Calculated properties

When ordered YAuGe0.5Si0.5 (space group P3m1, no. 156) is calculated with HSE06 hybrid DFT, the computed band gap E_g is 0.00 eV. We ran r2SCAN meta-GGA on AuAgPt2 (space group R-3m, no. 166) and found that its interband contribution to ε_2 at 3 eV is 10 and its interband contribution to ε_2 at 5 eV is 5.0. We ran r2SCAN meta-GGA on CaPdSn (space group P-62m) and found that its interband contribution to ε_2 at 0.5 eV is 28, its interband contribution to ε_2 at 0.75 eV is 45, its interband contribution to ε_2 at 1 eV is 38, its interband contribution to ε_2 at 1.25 eV is 23, its interband contribution to ε_2 at 1.5 eV is 20 and its interband contribution to ε_2 at 2 eV is 15. When Au2V3 (space group I4/mmm, no. 139) is calculated with r2SCAN meta-GGA, the partial DOS of V 3d states at E_F per eV and V atom is 0.82 and the partial DOS of Au 5d states at E_F per eV and Au atom is 0.095. When BiS2 (C2/m) is measured, the optical gap is 1.1 eV (at an unstated temperature, by UV-Vis-NIR spectroscopy). We ran HSE06 hybrid DFT on bismuth disulfide (space group P21, no. 4) and found that its computed band gap E_g is 1.52 eV. When CaCuP2O7 (space group P-1) is calculated with r2SCAN meta-GGA, the second-order elastic constant C44 is 30.6 GPa, the second-order elastic constant C55 is 44.7 GPa, the second-order elastic constant C66 is 60.2 GPa, the second-order elastic constant C14 is 7.1 GPa, the second-order elastic constant C15 is -26.7 GPa and the second-order elastic constant C16 is 3.6 GPa. When Ag2Au3S3 (space group C2) is calculated with r²SCAN+rVV10, the DOS at E_F with SOC is 0.49 per eV per atom. When AgNi4La2Ge3 (space group P-4m2, no. 115) is calculated with r2SCAN meta-GGA, the CIELAB lightness L* is 77, the CIE a* is 1, the CIELAB b* (+ yellow, − blue) is 10 and the CIELAB chroma is 10. When Al4PtIr3La2 (space group P-4m2, no. 115) is calculated with r2SCAN meta-GGA, the ΔE_f is -1.01 eV atom⁻¹. When Zn2AgBa2 (space group C2/m, no. 12) is calculated with r2SCAN meta-GGA, the second-order elastic constant C44 is 7.5 GPa, the second-order elastic constant C55 is 9.2 GPa, the second-order elastic constant C66 is 8.4 GPa, the second-order elastic constant C15 is -2.6 GPa, the second-order elastic constant C25 is -1.4 GPa and the second-order elastic constant C35 is -3.9 GPa. We ran r2SCAN meta-GGA on Zn2Ir4Ba3 (space group C2/m, no. 12) and found that its zz component of the Zn electric-field-gradient tensor in its principal axis system is 10.6 ×10²¹ V/m², its zinc electric field gradient (EFG) asymmetry parameter is 0.55, its magnitude of e²qQ/h at the Zn site is 31.4 MHz and its highest-frequency Zn NQR line is 8.94 MHz. We ran HSE06 hybrid DFT on ordered Hf0.5Zr0.5S2 (space group C2/m, no. 12) and found that its computed direct gap E_g^dir is 1.86 eV, its computed band-gap energy (incl. SOC) is 1.65 eV and its computed smallest same-k valence-to-conduction gap with SOC is 1.80 eV. We ran r²SCAN+rVV10 on tribarium diantimonide (space group R-3c, no. 167) and found that its zz component of the Ba electric-field-gradient tensor in its principal axis system is 12.8 ×10²¹ V/m², its barium electric field gradient (EFG) asymmetry parameter is 0.27, its magnitude of e²qQ/h at the Ba site is 72.9 MHz, its highest-frequency Ba NQR line is 36.9 MHz, its zz component of the Sb electric-field-gradient tensor in its principal axis system is 1.93 ×10²¹ V/m² and its antimony electric field gradient (EFG) asymmetry parameter is 0.00. When Ga4PdMg5 (space group P4/mmm, no. 123) is calculated with r2SCAN meta-GGA, the reflectivity at 450 nm is 59 %, the reflectivity at 550 nm is 83 %, the reflectivity at 633 nm is 91 % and the reflectivity at 650 nm is 91 %. We ran HSE06 hybrid DFT on LaScMoO6 (space group P312) and found that its computed band gap E_g is 3.96 eV. When NbFr2Br5Cl (space group I4mm, no. 107) is calculated with r²SCAN+rVV10, the effective hole mass parallel to the ab plane is 16 m₀ and the c-axis hole effective mass is 13 m₀.